Task: estimate the r2SCAN+rVV10 result for the etch step (*O)3Si(OH) + HF(g) + HF(g) → (*O)2SiF(OH) + *OH + HF(g) (HF breaking the Si-O back bond, with a second HF as the proton's relay) on amorphous SiO2 with an OH coverage of 4.1 nm⁻² (starting geometry around one Si atom: Si-O bonds of 1.59, 1.61, 1.64 and 1.65 Å, in a cell of 1.45 nm²) (remark: one patch of a glass that a learned potential made; one site of one small amorphous model; the saddle covers only part of the step; the surface is metastable, as it has a lower form).
Answer: ZPE correction to the activation energy from the adsorbed state -0.09 eV and ZPE correction to E_TS (referenced to separated reactants) 0.07 eV

Task: estimate the RPBE ΔSCF on r2SCAN+rVV10 geometries result for a C atom (bonded to 3 F and C; C-F 1.34 to 1.35 Å, C-C 1.52 Å) of intact adsorbed hexafluoroacetylacetone (enol) on clean Rh(111) (surface concentration Γ = 1.01 nm⁻²) (remark: its lab check passed, but had no case like this).
Answer: C 1s binding energy (referenced to the Fermi level, calibrated to one measured line) 290.86 eV

Q: What does rev-vdW-DF2 give for conversion of the ring species cyclo[C(CH3)CH2CH2CH2CH2CH]* to cyclo[C(CH3)CH2CH2CH2CHCH]* with release of H* onto Mo(110) (remark: this method missed its lab check)?
A: The transition-state energy relative to the adsorbed reactant is 0.15 eV and the E_TS relative to the gas-phase reactant is -1.37 eV.

Task: estimate the B2GP-PLYP-D3(BJ)//ωB97X-D3(BJ) result for the gas-phase dissociation Si(NH2)(OMe)2 → Si(OMe)2 + NH2 (remark: not checked against measurements).
Answer: dissociation energy at 0 K 2.44 eV

Task: estimate the r2SCAN+rVV10//rev-vdW-DF2 result for the reaction CH2CCH2* → CH2CCH* + H* on Mo/N-terminated β-Mo2N(001) (remark: not checked against measurements).
Answer: reaction energy relative to isolated adsorbed species, without coadsorbate interactions 0.04 eV

Q: What does one-shot HSE06 on r2SCAN+rVV10 orbitals and geometries give for a vacuum-separated HfO2 (110) slab containing 8 cation planes and constructed from the non-centrosymmetric orthorhombic structure (space group Pca2_1) (clean (1×2) slab, [001] polar axis) (remark: not checked against measurements; the k-mesh can miss a band edge)?
A: The ionisation energy (mean of both faces) is 6.61 eV, the electron affinity E_vac − E_C (avg. of both sides) is 1.39 eV and the calculated band gap E_g (counting any surface states) is 5.22 eV.

Task: estimate the r²SCAN result for N on O's site in amorphous InGaZnO4 (cooled at 3 K/ps) (at an O site originally bonded to Ga at 1.84 Å, In at 2.06 Å, In at 2.12 Å) (remark: a learned potential made the glass; not checked against measurements, and a related check on crystals missed; the RPA puts such levels lower in energy; one site in one model).
Answer: (+/-) CTL below the CBM 0.75 eV

Q: What does a collision-limit estimate on r2SCAN-D4//PBE0-D3(BJ) give for the gas-phase reaction InCl3(CO) → InCl3 + CO (remark: not checked against measurements)?
A: The log10 of an upper bound on the high-pressure rate constant in s⁻¹ at 200 °C is 12.6.

Task: estimate the ωB97M-V//r2SCAN+rVV10 result for the reaction NH3(g) + H* → NH2* + H2(g) (exchange with a surface group; the molecule's H atom bonds to the surface group's H atom, and the rest of the molecule stays on the surface) at a surface Al atom on otherwise clean AlN(10-10) surface (periodic surface cell, 1.23 nm²) (remark: not checked against measurements).
Answer: pre-reaction adsorption energy, negative when bound -2.05 eV, overall reaction energy, from separated reactants to separated products -0.77 eV, energy change from separated reactants to products still adsorbed on the surface -1.05 eV and energy needed to release the adsorbed product into the gas phase 0.28 eV

Task: estimate the harmonic transition-state theory on r2SCAN+rVV10//rev-vdW-DF2 result for the dissociation of Co(acac)2* into Co(acac)* and acac* on the Co(0001) surface (acac: acetylacetonate) (remark: the same calculation in rev-vdW-DF2 missed its lab check on barriers; its magnetic state may differ from rev-vdW-DF2's; may be bound too weakly, as this method favours another spin; it probably has a faster way to split; only an estimate, as no saddle converged).
Answer: log10 of the rate constant of the forward reaction in s⁻¹ at 200 °C 2.6, log10 of the rate constant of the forward reaction in s⁻¹ at 300 °C 4.3, log10 of the rate constant of the forward reaction in s⁻¹ at 400 °C 5.5, log10 of the reverse reaction rate per site in s⁻¹ at unit coverages and 300 °C 2.7 and log10 of the reactive uptake coefficient per gas-surface collision at T = 300 °C 0.0

Task: estimate the r2SCAN+rVV10 result for cation-deficient wurtzite Al0.75Sc0.25N with 6.25% of cation sites vacant to compensate Ti on 18.8% of cation sites (stress-free, Al24Sc12Ti9N48 SQS supercell, one configuration, monodomain) (remark: this method missed its lab check).
Answer: piezoelectric charge coefficient (d33) 65.9 pm/V, piezoelectric charge coefficient (d31) -21.1 pm/V, piezoelectric charge coefficient (d15) -1.0 pm/V and effective thin-film piezoelectric constant d33,f, clamped in plane, along c 25.85 pm/V

Task: estimate the one-shot HSE06 on r2SCAN+rVV10 orbitals and geometries result for a vacuum-separated ZrO2 (011) slab containing 3 cation planes and constructed from the non-centrosymmetric orthorhombic structure (space group Pca2_1) (bare slab, polar direction along c, face labels follow the polarization of the bulk-truncated structure) (remark: not checked against measurements).
Answer: relative energy of the parent bulk polymorph, referenced to bulk monoclinic P21/c 62.4 meV per cation

Q: What does harmonic transition-state theory on optB88-vdW//rev-vdW-DF2 give for the dissociation of SiHOCH3* into SiOCH3* and H* on the Si-terminated HfSi(210) surface (lattice parameters b < c < a) (remark: the same calculation in rev-vdW-DF2 missed its lab check on barriers)?
A: The log10 of the rate constant of the forward reaction in s⁻¹ at 200 °C is 8.4, the log10 of the rate constant of the forward reaction in s⁻¹ at 300 °C is 9.3, the log10 of the rate constant of the forward reaction in s⁻¹ at 400 °C is 9.9 and the log10 of the reverse reaction rate per site in s⁻¹ at unit coverages and 300 °C is 11.4.

Q: What does r2SCAN+rVV10 give for 1,2,4-triazole adsorbed on amorphous Si3N4 with 4.3 NH2 and 4.3 NH per nm² (adsorbed as the whole molecule, 0.86 per square nanometre) (remark: one small patch, and a learned potential made the glass; the surface is metastable, as it has a lower form)?
A: The net Bader charge of the adsorbate is -0.04 e and the vacuum level shift upon adsorption is 0.39 eV.

Q: What does GGA-PBEsol give for CrB-type YSi in Cmcm?
A: The lattice parameter a is 4.2325 Å, the unit-cell parameter b is 10.4592 Å and the cell parameter along the c axis is 3.8065 Å.
When it is measured, a = 4.26, b = 10.53, c = 3.83 Å (orthorhombic Cmcm, 300 K, powder XRD, on the paper's own axes).

Task: estimate the r2SCAN+rVV10 result for the anatase polymorph of TiO2 doped substitutionally with 1 Be (for Ti) and interstitially with 2 H per 16 formula units (most stable configuration found, fully relaxed cell, P1 symmetry) (remark: not checked against measurements).
Answer: shortest lattice parameter 3.771 Å, second-largest lattice parameter 3.786 Å, longest cell parameter 9.532 Å, V/f.u. 34.01 Å3 and largest deviation of an atom from its ideal position 1.00 Å

Task: estimate the HSE result for an O vacancy with added 2 H near the interface of amorphous HfO2 on amorphous In2O3 (2.0 Å into the amorphous HfO2 from interface 1) (remark: one site in one model; the passivant doesn't stay bonded at the defect).
Answer: spin-only total magnetic moment of the supercell, charge state +4 0.00 μ_B

Q: What does r2SCAN on r2SCAN+rVV10 geometries give for a Cl atom (in BCl2; bonded to B, and to Ir of the surface) of reacted BCl3 (split into BCl2 (on Ir) and Cl (on Ir)) on bare Ir(111) (coverage 0.98 per nm²) (remark: other products may be lower)?
A: The Cl Bader charge (ground state) is -0.59 e, the Bader charge on core-ionised Cl, counting the hole's positive charge is -0.05 e and the number of electrons gained by the adsorbate on core-hole formation from Bader analysis, which overestimates the charge transfer is 0.68.

Q: What does ωB97M-V//ωB97X-D3(BJ) give for the splitting of a free HCHO molecule into neutral HCO and H fragments (remark: not checked against measurements)?
A: The dissociation energy at 0 K is 3.71 eV.

Task: estimate the HSE06 (partly with r2SCAN force constants) + T-matrix and Boltzmann transport result for Ce on Al's site in α-Al2O3 in R-3c (charge +1, no free-carrier scattering, 1e20 defects/cm³) (remark: the same calculation in r2SCAN missed its lab check on dopants that give free carriers).
Answer: average phonon-defect relaxation rate 1/τ at 2 THz, mass mismatch only 1.9 ns⁻¹, average phonon-defect relaxation rate 1/τ at 3 THz, mass mismatch only 20 ns⁻¹, average phonon-defect relaxation rate 1/τ at 4 THz, mass mismatch only 250 ns⁻¹, average phonon-defect relaxation rate 1/τ at 6 THz, mass mismatch only 110 ns⁻¹, average phonon-defect relaxation rate 1/τ at 8 THz, mass mismatch only 72 ns⁻¹ and average phonon-defect relaxation rate 1/τ at 12 THz, mass mismatch only 42 ns⁻¹

Q: What does PBEsol on r2SCAN+rVV10 geometries give for paired Y_Zr and V_O at the 180° DW on (010) in o-ZrO2 (Pca2_1) (X_2^- mode changes sign across the DW, polar layers unshifted (locally Pbca), q = +1, pair at (0, 0, 0) and (0.25, -0.25, 0.25) in the nonpolar reference cell, O_3c site, 1 pair/54 Å² of DW) (remark: not checked against measurements; the defect's form is only metastable; uncorrected for its images' field, which can attract the wall)?
A: The defect binding energy at the domain wall, where positive values favour binding is 0.026 eV and the absolute energy difference between the two domains is 0.000 eV.

Task: estimate the rev-vdW-DF2 result for Cl loss from SiHCl* to give SiH* and Cl* on Si-terminated C49-TiSi2(021) (a axis shortest, b axis longest) (remark: not checked against measurements).
Answer: reaction energy relative to isolated adsorbed species, without coadsorbate interactions -0.67 eV

Task: estimate the harmonic transition-state theory on optB88-vdW//rev-vdW-DF2 result for the reaction Ta(N(CH3)2)(NH2)* → Ta(NH2)* + N(CH3)2* on N-terminated ε-TaN(10-11) (remark: the same calculation in rev-vdW-DF2 missed its lab check on barriers).
Answer: log10 of the rate constant of the forward reaction in s⁻¹ at 200 °C 1.3, log10 of the rate constant of the forward reaction in s⁻¹ at 300 °C 3.4, log10 of the rate constant of the forward reaction in s⁻¹ at 400 °C 4.8 and log10 of the reverse reaction rate per site in s⁻¹ at unit coverages and 300 °C 4.6

Q: What does r2SCAN-D4//ωB97X-D3(BJ) give for the reaction Si(OH)2(g) + e⁻ → Si(OH)⁺(g) + OH(g) + 2e⁻ (remark: not checked against measurements)?
A: The thermodynamic threshold energy at 0 K is 12.02 eV.

Q: What does RPBE give for a coherent epitaxial Zr film on W(100) (remark: the same calculation in r2SCAN+rVV10 missed its lab check on wetting; the program warned about an electronic state)?
A: The energy of the substrate-capped first monolayer relative to the uncapped overlayer, per film atom is 2.15 eV.

Q: What does PBE0-D3(BJ)/SMD//B3LYP-D4 give for the rupture of the Si–Cl bond on acid (H3O⁺) hydrolysis of SiCl2(OH)-Cl in water (associative pathway, 3 additional explicit waters, etchant concentration 1 mol/L) (remark: this method missed its lab check; probably too high, as the hydronium must stay beside the bond)?
A: The maximum Gibbs energy rise from the reactants or any minimum to a later transition state at 25 °C is 72.2 kJ/mol and the decadic logarithm of the Eyring–Polanyi rate per bond in s⁻¹ at 25 °C with etchant at 1 mol dm⁻³ is 0.1.

Q: What does r2SCAN-D4//ωB97X-D3(BJ) give for the gas-phase ion-pair formation e⁻ + Sn(tBu)(NMe2) → Sn(NMe2)⁻ + tBu⁺ + e⁻ (remark: not checked against measurements)?
A: The thermodynamic threshold energy at 0 K is 7.65 eV.

Q: What does rev-vdW-DF2 give for the reaction Ir(C2H4)2(Cp)* → Ir(cyclo[CCHCHCHCH])(C2H4)2* + H* on Si-terminated IrSi(011) (axes b < a < c)?
A: The transition-state C–H bond length for the bond being broken is 1.50 Å, the imaginary frequency of the transition state (magnitude, rigid slab) is 783 cm⁻¹, the net Bader charge of the adsorbate at the transition state is -0.13 e and the zero-point energy correction to the forward activation energy is -0.19 eV.

Task: estimate the transition-state theory on optB88-vdW//r2SCAN+rVV10 result for the reaction Ru(tmm)(CO)3 → Ru(tmm)(CO)2* + CO* (Ru(tmm)(CO)3 = tricarbonyl(trimethylenemethane)ruthenium) at a full inhibitor layer of isopropanol (bound by iPrOH → C3H7O* + ½ H2; 3.8 per nm²) on clean Ru(0001) (in-plane cell area 1.57 nm², pressure of the gas 10 Pa) (remark: not checked against measurements; from a constrained structure, not a true saddle; the inhibitors move aside, over an unknown barrier; the rate leaves out the wait in a deeper state, so may be far too fast; the top may be a constrained point on the way into the layer; with estimated vibrations).
Answer: log10 of the net rate per site in s⁻¹ at 150 °C, ignoring competing reactions -11.1, log10 of the net rate per site in s⁻¹ at 250 °C, ignoring competing reactions -9.2 and log10 of the net rate per site in s⁻¹ at 350 °C, ignoring competing reactions -7.8

Q: What does r2SCAN+rVV10 give for an isolated W adatom on single-layer MoS2 (remark: the adatom is metastable, as it's lower once it enters or rearranges the surface)?
A: The minimum adatom–S distance in the ground-state adsorption geometry is 2.21 Å, the Δz from the clean surface's topmost atom, at the most stable binding site is 1.15 Å, the net Bader charge at the lowest-energy adsorption site is 0.98 e and the Hirshfeld spin moment (absolute value) of the adsorbed atom at its global-minimum adsorption site is 2.41 μ_B.

Task: estimate the rev-vdW-DF2 on r2SCAN+rVV10 geometries result for Pb adatom on free-standing DV-graphene (remark: not checked against measurements; a trap on the path costs more to leave; the highest hop lies on one face, not in the crossing; leaving the opening costs more).
Answer: energy barrier for passing through the monolayer from the landing site 0.43 eV

Task: estimate the scalar-relativistic LDA result for an isolated pair of neutral Zn atoms (lowest electronic state found, classical scattering by the repulsive part of the potential, by centre-of-mass energy) (remark: not checked against measurements).
Answer: momentum-transport cross section for collisions at 100 eV 3.61 Å², momentum-transport cross section for collisions at 300 eV 2.28 Å², momentum-transport cross section for collisions at 1000 eV 1.22 Å² and momentum-transport cross section for collisions at 3000 eV 0.615 Å²